DFT results

compound	symmetry	system	experiment	method	atomic volume [Å³/atom]
Mg2CaI6	C2/m, No. 12	-	-	rVV10	37
ScInZr2B4	Cmmm	-	-	MACE-MPA-0 (machine-learned potential)	15
PtPd	Pmmn, No. 59	-	-	EAM (force field)	15
Cu2Sb-type MnAlGe	P4/nmm, No. 129	uniaxial [001] strain of +2%	unstrained MnAlGe (P4/nmm): volume = 15.15 Å³/atom (diffraction)	DFT-PBEsol	15